* ordered Sr$_{0.5}$Ca$_{0.5}$HfO$_3$ (space group I$\bar{4}$2m, No. 121): HSE06 hybrid DFT theoretical least direct gap 5.84 eV
* Sr2FeO2(BO3) (space group Pnma): r2SCAN meta-GGA theoretical band gap 1.29 eV
* cubic MgO$_3$Si perovskite: r2SCAN meta-GGA volume 8.5 Å³ per atom; vs experiment: MgO3Si (Pbca): volume 10.43 Å³/atom (diffraction)
* Cu$_3$MoO$_6$ (space group P1, No. 1), compare: mixture: RPBE volume in RPBE 12.63 Å³ per atom, formation energy in RPBE -0.900 eV per atom, largest moment on an atom in RPBE 0.49 μB
* Fe$_2$LiN$_3$Sr$_2$ (space group C2/c, No. 15): r2SCAN meta-GGA volume 15.3 Å³ per atom
* Fe$_3$MnZr$_2$ (space group P6$_3$/mmc, No. 194): r2SCAN meta-GGA density 7.34 g/cm³, energy above competing phases 23 meV/atom, cohesive energy 4.94 eV/atom, states at Fermi level 0.38 per eV per atom
* CCl$_2$N$_2$S$_2$ (space group Pbcm, No. 57): r2SCAN+D4 theoretical least direct gap 1.32 eV
* F$_5$Sb (space group Cmc2$_1$, No. 36): r2SCAN+U density 3.58 g/cm³